DFT results

[PBE] trigonal CdZn₅O₆ in P3m1, lattice parameters set to MgZn₅O₆ values: calculated smallest direct gap = 0.251 eV
[LDA] hexagonal NiCu in P-6m2: density of states at the Fermi level = 0.729 states/eV per atom
[CHGNet 0.3.0 (machine-learned potential)] rhombohedral NiCdTi₂O₆ in R3: shear modulus (Hill average) = 43.77 GPa, Young's modulus (Hill average) = 117.9 GPa, elastic constant C11 = 234.7 GPa, elastic constant C12 = 129.1 GPa, elastic constant C13 = 80.48 GPa, elastic constant C33 = 155.7 GPa
[PET-OMat-S (machine-learned potential)] La3Al in Pm-3m: volume = 31 Å³/atom
[CHGNet 0.3.0 (machine-learned potential)] orthorhombic PtNi₂Al₃ in Fmm2, uniaxial strain ε = +2.4% along [100]: volume = 14 Å³/atom
[LDA] tetragonal CaCu₂Si₂ in I4/mmm, P = 6 GPa: change in volume = -4.801 %
[PBEsol] monoclinic TaNb₃Se₈ in P2/m, +1.5% isotropic strain within the (100) plane: calculated band gap = 0.0 eV
[TPSS] cubic titanium hydride: density of states within about 0.2 eV of the Fermi level = 0.566 states/eV per atom, mean Fermi velocity = 1.956 10⁵ m/s
[PBEsol] tetragonal Na₂Mg₂CS in P4mm, +1.5% isotropic strain within the (001) plane: hole mass (harmonic mean over directions) = 0.840 m_e, energy relative to the unstrained cell = 2.171 meV/atom, mean in-plane stress, positive in tension = 1.280 GPa
[MACE-MPA-0+D3(BJ) (machine-learned potential)] tetragonal MgSnZn₂O₄ in P-42m, P = 8 GPa: lowest optical phonon at the zone centre (negative if imaginary) = 46.28 cm⁻¹
[PBE] tetragonal Cu₂PbNP in P4/mmm, P = 2 GPa: lattice constant a = 3.884 Å, lattice constant c = 5.295 Å, density = 7.885 g/cm³, mean distance to the nearest neighbour = 2.244 Å, shortest distance from Cu to its first shell of neighbours = 1.942 Å, longest distance from Cu to its first shell of neighbours = 1.942 Å
[PET-OMat-S (machine-learned potential)] trigonal WMoN₂ in P3m1, -2.4% isotropic strain within the (0001) plane: energy relative to the unstrained cell = 29.24 meV/atom, mean in-plane stress, positive in tension = -19.70 GPa
[PBEsol] cubic aluminum arsenide, uniaxial strain ε = -3% along [111]: volume = 23 Å³/atom [experimental value: unstrained AlAs (F-43m): volume = 22.67 Å³/atom (diffraction)]
[LDA] hexagonal InAlS₃ in P6₃/mmc, uniaxial strain ε = -0.5% along [11-20]: volume = 20 Å³/atom
[optB88-vdW] orthorhombic WMo₃S₈ in Pmm2, +2.4% (010) biaxial strain, out-of-plane dimension fixed: calculated band gap = 0.6 eV
[r²SCAN] tetragonal RbGaH₄ in I-4m2: electron effective mass = 0.39 m_e
[B3PW91] orthorhombic ScInN₂ in Pmn2₁, uniaxial strain ε = +2.4% along [001]: calculated band gap = 2.8 eV
[r²SCAN] orthorhombic HfTa₂ZrSi₄ in Pmm2: longest distance from Hf to its first shell of neighbours = 3.040 Å
[SevenNet-0+D3(BJ) (machine-learned potential)] trigonal W₂SeTe₃ in P-3m1, P = 1 GPa: volume = 23 Å³/atom
[rev-vdW-DF2] trigonal YGe₂SbTe₅ in P3m1: volume = 30 Å³/atom
[HSE06] monoclinic W₂S₃Se in P2₁/m (remark: doubtful: it includes the strain energy of another functional's geometry): energy relative to the Pmm2 order = -1.239 meV/atom
[r²SCAN] PbHfMoO6 in F-43m: calculated smallest direct gap = 1.627 eV
[HSE06@PBE] rhombohedral Cs₂ZrBr₃I₃ in R3m, +2% isotropic strain within the (0001) plane: calculated band gap = 3.3 eV
[PBE+U] monoclinic NaInW₂O₈ (sodium indium tungstate) in P2: hole mass (harmonic mean over directions) = 2.677 m_e